First-principles data

Silicon-vacancy-assisted migration of silicon-site arsenic in 4H-SiC (path: the lowest for long-range travel, charge +1) was studied in HSE06 (remark: a change of spin could lower the barrier; a rival form or path lies close; not checked against measurements), where its lowest principal value of the elastic dipole difference, saddle point minus orientation-averaged ground state (positive = expansive) equals -3.8 eV, its intermediate principal value of the saddle-point elastic dipole tensor relative to the orientation-averaged ground state (positive = expansive) equals 19.9 eV and its largest principal value of the saddle-point elastic dipole tensor relative to the orientationally averaged ground-state dipole tensor (positive for lattice expansion) equals 28.8 eV.
Within B2GP-PLYP-D3(BJ)//ωB97X-D3(BJ), the reaction Ge(SH)4(g) → Ge(SH)3(g) + SH(g) (remark: not checked against measurements) is found to have a bond strength (BDE, 0 K) of 3.07 eV.
Within r²SCAN, Nb2La3N6 (I4/mmm) is found to have an a-axis lattice constant of 4.078 angstrom and a lattice parameter c of 20.148 angstrom. In the lab, Nb2La3N6 (I4/mmm) shows a = 4.07, c = 20.154 Å (155 K, diffraction).
Within ωB97X-D3(BJ), the product complex of the gas-phase ligand exchange Cu(Me-amd) + SiH2Cl2 → CuCl + SiH2ClN(C(CH3)(NCH3))(CH3) (singlet; Me-amd: N,N'-dimethylacetamidinate) is found to have a length of the Cu–N bond that is cleaved in the reaction of 1.91 angstrom, a MBO of the Cu–N bond that breaks in the reaction of 0.59, a length of the Si–Cl bond that is cleaved in the reaction of 3.82 angstrom, a MBO of the Si–Cl bond that breaks in the reaction of 0.03, a d(Cu–Cl) for the bond formed by the reaction of 2.10 angstrom and a copper-chlorine bond order from Mayer analysis for the bond that the reaction forms of 0.94.
an isolated pair of neutral Br and Hf atoms (lowest electronic state found) was studied in scalar-relativistic r2SCAN, where its E(HOMO) at a distance of 0.35 Å equals -2.64 eV, its E(HOMO) at a distance of 0.4 Å equals -2.35 eV, its E(HOMO) at a distance of 0.45 Å equals -2.16 eV, its E(HOMO) at a distance of 0.5 Å equals -2.27 eV, its E(HOMO) at a distance of 0.6 Å equals -3.40 eV and its E(HOMO) at a distance of 0.7 Å equals -3.43 eV.
Within HSE06 on r2SCAN geometries, an In atom (bonded to 6 O; 3.73 Å from the defect) at an O vacancy holding two H (charge +2; as one H on metal and a hydroxyl; the missing O was bonded to 4 In; nearest metals In at 2.1 Å, In at 2.2 Å, In at 2.3 Å, In at 2.3 Å and In at 3.4 Å) in a-In–Ga–Zn–O with cation ratio In:Ga:Zn = 10:1:1 (remark: such values missed their lab check, which had only other elements; a learned potential made the glass; the sign means little, as η is near 1) is found to have a quadrupole coupling constant C_Q of ¹¹⁵In of -213 MHz.
Within r²SCAN, N on O's site in amorphous In-Ga oxide (In:Ga = 3:1) (at an O site originally bonded to In at 2.06 Å, In at 2.07 Å, In at 2.10 Å) (remark: a learned potential made the glass; not checked against measurements, and a related check on crystals missed; the RPA puts such levels lower in energy; one site in one model; in a larger cell the conduction band may take its electrons) is found to have a transition level (1+/1-) below Ec of 0.00 eV.
Within rev-vdW-DF2, B20 AlPt (P213) (remark: not checked against measurements) is found to have a Gibbs energy of formation, harmonic approximation, 200 °C of -1.020 eV/atom, a Gibbs energy of formation, harmonic approximation, 300 °C of -1.016 eV/atom and a Gibbs energy of formation, harmonic approximation, 400 °C of -1.013 eV/atom.
An O atom (bonded to 3 Ga; 2.46 Å from the defect) at an O vacancy holding two H (charge 0; as two H on metals; the missing O was bonded to 3 Ga; nearest metals Ga at 1.7 Å, Ga at 1.9 Å, Ga at 2.1 Å, Ga at 2.9 Å and Ga at 3.2 Å) in am-Ga2O3 was studied in LAK on r2SCAN geometries (remark: such values missed their lab check; a learned potential made the glass), where its nuclear quadrupole coupling constant C_Q of ¹⁷O equals 3.25 MHz.
TaH3Cp2 adsorbed on Si-terminated TaSi2(10-12) was studied in optB88-vdW//rev-vdW-DF2 (remark: the same calculation in rev-vdW-DF2 missed its lab check), where its adsorption energy ΔE_ads (exothermic negative) equals -1.42 eV and its formation energy relative to Ta(s), CH4(g) and H2(g) equals 9.42 eV.
perovskite SrTiO3 with 2 Ba for Sr in 8 formula units (one quasi-random cell, stress-free, space group Cm, pseudocubic axes a ≤ b ≤ c) was studied in LDA (remark: not checked against measurements; its symmetry isn't settled; omits the quantum motion that keeps real SrTiO3 non-polar; includes local shifts around the defects), where its avg. Ti polar shift ∥ a equals 0.027 angstrom, its polar displacement parallel to b averaged over titanium sites equals 0.039 angstrom and its average polar displacement of Ti along c equals 0.039 angstrom.
AlMe3 adsorbed on amorphous SiO2 with 2.1 OSiMe3 and 2.1 OH per nm² (coverage 0.69 per nm², intact) was studied in RPBE-D3//r2SCAN+rVV10 (remark: not checked against measurements; distant slab atoms move, so it may depend on the cell's size; one small patch, and a learned potential made the glass; counts from the monomer, though the vapour can be largely dimers; the surface is metastable, as it has a lower form), where its adsorbate binding energy Eb (more negative = stronger binding) equals -0.88 eV.